{"formula": "RbMnS2", "sg": "I-4m2", "xc": "HSE06 hybrid DFT", "remark": "not the ground state", "density of states within about 0.2 eV of the Fermi energy [states/eV per atom]": 0.294, "degree of spin polarisation around E_F [%]": 100, "largest local spin magnetic moment μ_spin [μB]": 4.072}
{"formula": "CaZrSe3", "sg": "Pnma", "xc": "DFT-LDA", "remark": "doubtful: the gap is so narrow that the bands may be inverted", "electron effective mass m* [m₀]": 0.56}
{"formula": "NbRu2Al", "sg": "P4/mmm", "case": "-1.5% equibiaxial strain in (100)", "xc": "DFT (PBEsol)", "V/N [A^3/atom]": 14.1, "lab value": "unstrained NbRu2Al (Fm-3m): volume 14.43 Å³/atom (diffraction)"}
{"formula": "carbon diselenide (CSe2)", "sg": "P42/mnm", "case": "strained +1.5% in shear between [110] and [001]", "xc": "rVV10", "calculated direct band gap [eV]": 1.966}